Calculated properties

BN in #38; r2SCAN, of the electrons alone; birefringence 0.531; refractive index 2.057 [experiment: BN (hexagonal layered (hBN), P63/mmc): size of the birefringence = 0.9 (single crystal, at 250 nm, optically negative, imaging spectroscopic ellipsometry); BN (zincblende, F-43m): refractive index = 2.117 (visible range)]